ω-Nb
functional: GGA-PBEsol
theoretical band gap: 0.00 eV
observed: Nb (Im-3m): band gap = 0 eV (a metal, no gap)

monoclinic GeSi2N4 (Pm, monoclinic), (100) plane strained biaxially by +1%, remaining dimensions unchanged
functional: GGA-PBEsol
mean electron mass: 0.39 m_e

MgGeO3 ilmenite
functional: PET-MAD-S 1.6+D3(BJ) (machine-learned potential)
volume: 9.6 Å³/atom
observed: volume = 9.67 Å³/atom (diffraction)

tetragonal NaPbO2 (P4/mmm, tetragonal)
functional: GGA-PBE
density of states within about 0.2 eV of the Fermi level: 0.196 states/eV per atom
mean Fermi velocity: 7.120 10⁵ m/s